1. Ce₂Mn₂Zn₁₅ (R3̄m): r²SCAN mean atomic volume 16.2 A^3/atom
2. MoO3 (P63): HSE mean atomic volume 12.3 A^3/atom [experiment: MoO3 (Pnma): volume = 12.68 Å³/atom (diffraction)]